Calculated properties

crystal  space group  system  experiment  theory  remark  result
TiVO₄ (titanium vanadium oxide)  Pc  uniaxial ε_[001] = +1.5%, ε⊥ = 0  -  LDA+U  -  magnetic moment 0.2 Bohr magnetons per atom
GaAl₂N₃ (gallium aluminum nitride)  P3m1  +1% uniaxial deformation along [0001]  -  DFT (PBEsol)  -  cell parameter a 3.119 Å; lattice parameter c 7.727 Å; mass per unit volume 4.227 g/cm^3; avg. NN distance rNN 1.908 Å; smallest first-neighbour distance of aluminum 1.898 Å; maximum distance from Al to its first-shell neighbors 1.909 Å
Hg6Sn2Se7Te  Pm  -  -  PET-OMAD-S (machine-learned potential)  -  lowest zone-centre optic mode frequency (negative when imaginary) 22.19 1/cm
HfSSe  P3m1  -1.5% uniaxial deformation along [0001]  -  PBE+D3(BJ)  -  cell parameter a 3.660 Å; lattice parameter c 5.836 Å; mass per unit volume 7.103 g/cm^3; avg. NN distance rNN 2.577 Å; smallest first-neighbour distance of hafnium 2.533 Å; maximum distance from Hf to its first-shell neighbors 2.666 Å
Na2La2Si3O10  I4/mmm  -  -  B3LYP  -  calculated bandgap 4.8 eV
magnesium metagermanate  C2/m  (001) in-plane biaxial strain of +2%  unstrained MgGeO3 (C2/c): volume = 10.88 Å³/atom (293 K, diffraction)  DFT (PBEsol)  -  cell volume per atom 11 Å^3/atom
Ru₂RhNi intermetallic  P3m1  -  -  DFT (PBEsol)  -  D(E) averaged from about 0.2 eV below to about 0.2 eV above EF 1.274 states/eV per atom; mean carrier speed at the Fermi energy 3.210 10⁵ m/s
TiTaAl₆ intermetallic  Cmmm  -  -  DFT (PBEsol)  -  maximum distance from Ti to its first-shell neighbors 2.864 Å
FeCoNi  Amm2  +1.5% biaxial strain in the (001) plane  -  MACE-MPA-0 (machine-learned potential)  -  cell volume per atom 12 Å^3/atom
calcium tungstate  I4₁/amd  -  -  HSE06@PBE  -  calculated smallest direct gap 6.205 eV
ZnSnSSe  Amm2  at 6 GPa  -  r²SCAN+rVV10  -  D(E) averaged from about 0.2 eV below to about 0.2 eV above EF 0.227 states/eV per atom; mean carrier speed at the Fermi energy 5.397 10⁵ m/s
ZrSi₄CGe₄  Imm2  -  -  r²SCAN+rVV10  doubtful: it includes the strain energy of another functional's geometry  E_f 0.1 eV per atom
PtPd3Ge4  Pm  -3% biaxial strain in the (001) plane  -  DFT (PBE)  -  D(E) averaged from about 0.2 eV below to about 0.2 eV above EF 0.320 states/eV per atom; strain-induced change in total energy 14.12 meV per atom; average in-plane stress (tensile positive) -4.397 GPa
orthorhombic tridymite (silica)  C222₁  (001) in-plane biaxial strain of +2%  SiO2 (amorphous): electron mass = 0.5 m_e (film, tunnelling effective mass, thermally grown thin oxide, Fowler-Nordheim tunnelling)  DFT (PBE)  -  electron effective mass 0.55 m₀
PbSnSSe  P4/mmm  +2% uniaxial strain along [110]  -  DFT-LDA  without LO-TO splitting  highest phonon wavenumber at q = 0 (without LO–TO splitting) 119 1/cm
alpha-germanium nitride  -  -  a = 8.196, c = 5.93 Å (α), density = 5.25 g/cm³ (α)  DFT (PBE)  -  cell parameter a 8.303 Å; lattice parameter c 6.004 Å; mass per unit volume 5.075 g/cm^3; avg. NN distance rNN 1.852 Å; minimum Ge–neighbor distance d_min 1.844 Å
copper gallium oxide  P4mm  -  -  vdW-DF-C09  -  D(E) averaged from about 0.2 eV below to about 0.2 eV above EF 0.381 states/eV per atom
Ge₂SnN₄  Cc  -  -  DFT (PBEsol)  without LO-TO splitting  highest phonon wavenumber at q = 0 (without LO–TO splitting) 833 1/cm
Sn3P4  P63/m  -  -  DFT (PBE)  -  cell volume per atom 30 Å^3/atom
La₃MnO₆ (lanthanum manganese oxide)  Cmc2₁  -  -  PBE+U  -  magnetic moment 0.4 Bohr magnetons per atom
ordered Ge₀.₅Si₀.₅O₂  Cmmm  lattice fixed to that of SnSiO₄  -  DFT (PBEsol)  doubtful  ε(0) 25
CrWVO₆ (chromium tungsten vanadium oxide)  P4̄2₁m  -  -  r2SCAN meta-GGA  -  D(E) averaged from about 0.4 eV below to about 0.4 eV above EF 0.190 states/eV per atom; spin polarization near EF 81.65 %; max. atomic spin moment ms 2.835 μB
rutile (titanium dioxide)  -  (100) in-plane biaxial strain of -1.5%  unstrained TiO2 (rutile, P42/mnm): smallest direct gap = 3.2 eV  HSE06 hybrid DFT  -  calculated smallest direct gap 3.420 eV
Ba₃Ti₂SnO₉ (barium titanium tin oxide)  Cmmm  -  -  rigid-ion Morse (force field)  -  cell volume per atom 13 Å^3/atom